* V2TiMoS8 [Pmm2]: HSE06+D3(BJ) average volume per atom 16.7 Å3/atom
* Na2Cu2ZrTe4 [C2/m]: LDA mean density of states in a window of roughly ±0.2 eV centred on E_F 0.145 states/eV per atom
* MgCdZnS3 [Cm]: GGA-PBEsol mean electronic dielectric constant ε_∞ 5.404, n_∞ (orientational average) 2.325
* Mg2GeO4 (magnesium orthogermanate) [Imma]: GGA-PBEsol lowest zone-centre optic mode frequency (negative when imaginary) 151.3 cm^-1, mean electronic dielectric constant ε_∞ 3.444, n_∞ (orientational average) 1.856 [measured: Mg2GeO4 (Fd-3m): refractive index 1.769 (powder, at 589 nm, grain immersion in white light)]
* TaPdS2 [P-6m2]: HSE mean density of states in a window of roughly ±0.2 eV centred on E_F 0.388 states/eV per atom, Fermi velocity averaged over the Fermi surface 4.519 10⁵ m/s
* K2MgGeCl6 [R-3]: GGA-PBEsol (remark: without LO-TO splitting) maximum zone-center phonon frequency (no LO-TO splitting) 270 cm^-1
* SrCaLa2Pt [P4/mmm]: HSE (remark: without LO-TO splitting) maximum zone-center phonon frequency (no LO-TO splitting) 193 cm^-1
* CaSn [Cmcm]: GGA-PBEsol (remark: without LO-TO splitting) maximum zone-center phonon frequency (no LO-TO splitting) 183 cm^-1
* Pt5Ga [P2/m]: GGA-PBEsol average volume per atom 14.8 Å3/atom
* Li3Ta2BiO9 [P-3m1]: SCAN (remark: doubtful: it includes the strain energy of another functional's geometry) ΔE_f -2.20 eV/atom
* Zn4SnSSe4 [R3m]: GGA-PBEsol (remark: without LO-TO splitting) maximum zone-center phonon frequency (no LO-TO splitting) 226 cm^-1
* HgP2 [Pna21]: GGA-PBEsol m_h* (harmonic average over directions) 0.422 m0, Voigt–Reuss–Hill shear modulus 32.50 GPa, isotropic Young's modulus in the Voigt–Reuss–Hill (VRH) scheme 83.73 GPa, isotropic Poisson ratio (VRH) 0.288, polycrystalline longitudinal sound velocity 4.116 km s⁻¹
* Nb3W [Fm-3m]: HSE ΔE_f -0.02 eV/atom
* Li2AgAuZrS4 [I222]: GGA-PBEsol ΔE_f -0.94 eV/atom
* Cu2MnZrTe4 [Fmm2]: PBEsol+SOC magnetization M 0.00 μB per atom
* Ta6Zn2AlIn3 [I4mm]: r²SCAN volumetric mass density 12.45 g/cc, average nearest-neighbor distance ⟨d_NN⟩ 2.836 angstrom, cell parameter a 4.091 angstrom, c 25.32 angstrom, mean distance between the tantalum site and the 12 closest atoms 2.925 angstrom
* Mg5ZnTe6 [P-31m], -1% axial strain in the [0001] direction: r²SCAN energy relative to the unstrained structure 0.713 meV atom⁻¹, uniaxial stress (+ tensile, − compressive) -0.883 GPa
* CdZn4S4Se [R3m]: r²SCAN (remark: without LO-TO splitting) maximum zone-center phonon frequency (no LO-TO splitting) 336 cm^-1
* TiPtAl2 [P4/mmm]: rSCAN mean density of states in a window of roughly ±0.2 eV centred on E_F 0.473 states/eV per atom, Fermi velocity averaged over the Fermi surface 5.067 10⁵ m/s
* KTlI2 [R3m]: LDA m_h* (harmonic average over directions) 1.045 m0
* MgZrIrIn [F-43m], +1.5% uniaxial strain along [110]: LDA energy relative to the unstrained structure 1.690 meV atom⁻¹, uniaxial stress (+ tensile, − compressive) 2.122 GPa
* Mg2Mn2Ti [I4/mmm]: GGA-PBEsol (remark: doubtful) lowest zone-centre optic mode frequency (negative when imaginary) 136.3 cm^-1
* GeBi2SeTe3 [R3m], biaxially strained by +1.2% in the (11-20) plane: HISS calculated bandgap energy 0.36 eV
* Ni3Ge [P63/mmc]: r²SCAN phonon-limited basal-plane resistivity at room temperature 22.56 micro-ohm cm, c-axis electron-phonon resistivity at room temperature 7.321 micro-ohm cm, λ_ep 0.208, conduction-electron mean free path at room temperature 9.918 nm